SrCu2O2 (I4_1/amd), (001) biaxial strain, ε = +2% by PET-OMat-S (machine-learned potential) → volume per atom 15.4 Å³ per atom
RuCoNiSi6 (Imm2), (001) biaxial strain, ε = +1% by GGA-PBE → volume per atom 13.8 Å³ per atom
GaAlN2 (R3m), (11-20) biaxial strain, ε = +1% by GGA-PBEsol → volume per atom 11.1 Å³ per atom
AgPd2FeO4 (C2/m) by GGA-PBEsol → volume per atom 12.4 Å³ per atom
SiSn (Fm-3m) by PW91 → volume per atom 23.1 Å³ per atom
Co2PtCu4 (R3m), (0001) biaxial strain, ε = -1.2% by MACE-MPA-0 (machine-learned potential) → volume per atom 12.3 Å³ per atom
theta-tantalum nitride (P-6m2) by TPSS → volume per atom 10.9 Å³ per atom; vs lab value: volume 10.78 Å³/atom (diffraction)
InGaAs2 (P3m1) by GFN1-xTB (tight binding) → volume per atom 25.2 Å³ per atom
orthorhombic tridymite (silica) (C222_1) by GGA-PBEsol → volume per atom 15.3 Å³ per atom; vs lab value: volume 15.08 Å³/atom (diffraction)
rock salt hafnium carbide, (001) biaxial strain, ε = -0.5% by PW91 → volume per atom 12.5 Å³ per atom
Mg2SnSiP4 (I-4) by GGA-PBEsol → volume per atom 22.7 Å³ per atom
Cd3ZnSe4 (P3m1) by Stillinger-Weber (force field) → volume per atom 26.3 Å³ per atom